Calculated properties

Calculations on Hf$_2$N$_2$S (#164) with DFT (LDA) yield a V/N of 13.6 Å^3/atom. With DFT-HSE06, we obtain for CuHg2AlS4 (I-42m) a formation enthalpy of -0.60 eV/atom. With DFT (LDA), we obtain for P$_4$Te$_3$ (#166) (at a pressure of 1.5 GPa) a computed bandgap of 0.00 eV. With DFT-HSE06, we obtain for KMg$_4$Sb$_3$ (#166) (+3% equibiaxial strain in (0001), other strain components zero) a computed bandgap of 1.09 eV. Calculations on CrMo$_2$NbO$_6$ (#146) with DFT-r2SCAN (remark: doubtful) yield a V/N of 10.8 Å^3/atom. Calculations on AsMg$_2$P$_3$Si$_2$ (#5) with DFT (LDA) yield a formation enthalpy of -0.40 eV/atom. With DFT-r2SCAN, we obtain for SrCdWMoO8 (I-4) a V/N of 13.5 Å^3/atom. Calculations on CuIn$_3$Ni$_2$ (#65) with DFT-PBEsol yield a wavenumber of the lowest-lying optical phonon at the Brillouin zone centre (negative if imaginary) of 65.51 1/cm, an electron-phonon interaction constant lambda of 0.187 and an average distance an electron travels between collisions at 300 K of 17.06 nm. With PET-MAD-S 1.6 (machine-learned potential), we obtain for Pd3PtGe4 (Pm) a formation enthalpy of -0.44 eV/atom. Calculations on CN$_2$Nb$_2$Ta$_2$ (#44) with DFT-HSE06 yield a V/N of 11.9 Å^3/atom. With DFT (LDA), we obtain for Br$_2$CsRb (#166) a wavenumber of the lowest-lying optical phonon at the Brillouin zone centre (negative if imaginary) of 61.11 1/cm, a mean electronic dielectric constant ε$_∞$ of 2.777, a zero-frequency electronic refractive index (directional average) of 1.666 and a Δn (n$_e$ − n$_o$) of 0.003. Calculations on PtTe5 (Cmmm) (at 4.5 GPa) with r²SCAN+rVV10 yield a V/N of 27.1 Å^3/atom. Calculations on Ag2SiS3 (Cc) (at 6 GPa) with DFT-PBEsol yield a V/N of 18.8 Å^3/atom. Calculations on NbRu$_5$ (#65) with r²SCAN+rVV10 yield a DOS within ~0.4 eV of E$_F$ of 0.979 states/eV per atom. Calculations on Al$_2$Br$_6$Ra (#146) (at the lattice parameters of RaGa$_2$Br$_6$) with PET-MAD-S 1.6+D3(BJ) (machine-learned potential) (remark: without LO-TO splitting) yield a maximum zone-center phonon frequency (no LO-TO splitting) of 452 1/cm. With r²SCAN+D3(BJ), we obtain for Hf$_2$Se$_3$Te (#156) (uniaxially strained by -0.75% along [1$\bar{1}$00]) a mean ε$_{trans}$ of 0.144 %. Calculations on HfSSe$_5$Zr$_2$ (#8) with PET-OMAD-S+D3(BJ) (machine-learned potential) yield a V/N of 22.3 Å^3/atom. Calculations on HfN$_2$Zr (#141) with DFT-HSE06 yield a formation enthalpy of -1.81 eV/atom. With HSEsol+SOC, we obtain for As$_2$Ga$_4$NSb (#82) a computed minimum direct band gap of 0.267 eV. With PET-OMAD-S (machine-learned potential), we obtain for HfInIrMg (#216) a formation enthalpy of -0.40 eV/atom. With SevenNet-0 (machine-learned potential), we obtain for LaO$_6$Sr$_2$Ta (#148) a c$_{44}$ of 36.59 GPa, a Voigt-Reuss-Hill Poisson ratio ν$_{VRH}$ of 0.324, an aggregate compressional wave velocity V$_P$ of 5.207 km s⁻¹, an aggregate shear-wave velocity V$_S$ of 2.658 km s⁻¹ and a θ$_D$ from the mean sound velocity of 355.0 K. Calculations on CuGa$_3$In$_2$O$_6$ (#12) with DFT-HSE06 yield a DOS within ~0.4 eV of E$_F$ of 0.161 states/eV per atom. Calculations on CoSiTa (#216) with MS2 yield a V/N of 14.5 Å^3/atom. With DFT-r2SCAN, we obtain for zirconium germanate (#141) (+1% equibiaxial strain in (001), other strain components zero) a ⟨d$_{NN}$⟩ of 1.818 Å, a shortest Ge–neighbor distance in the first coordination shell of 1.750 Å and a longest Ge bond length in the first coordination shell of 1.750 Å. Calculations on Na6OS2 (P-3m1) with r²SCAN+D4 yield a static dielectric constant ε$_0$ of 17.8. With HSE12s, we obtain for C$_2$Ge$_3$Si$_6$Sn (#42) an aggregate compressional wave velocity V$_P$ of 6.856 km s⁻¹, an aggregate shear-wave velocity V$_S$ of 3.993 km s⁻¹ and a θ$_D$ from the mean sound velocity of 499.1 K. With PBE0, we obtain for Bi$_2$GaS$_6$Sc (#6) an aggregate shear-wave velocity V$_S$ of 1.909 km s⁻¹ and a θ$_D$ from the mean sound velocity of 215.8 K. Calculations on CsS$_3$Si (#2) with HISS+SOC (remark: doubtful: the cell's symmetry or starting geometry may have kept it from a lower structure) yield a computed minimum direct band gap of 4.024 eV. With HISS, we obtain for TaMo2Mn (Immm) a computed bandgap of 0.00 eV. With DFT-PBEsol, we obtain for CaScLi2Ga2 (P-3m1) (on the lattice of CaScCu2Ga2) a wavenumber of the lowest-lying optical phonon at the Brillouin zone centre (negative if imaginary) of 119.2 1/cm. Calculations on Pb3HgTe4 (P4/mmm) with DFT (LDA) yield a computed bandgap of 0.00 eV. Calculations on GeIr (#62) with DFT-PBEsol yield a V/N of 15.4 Å^3/atom. Experimentally, it has a volume of 15.37 Å³/atom (diffraction).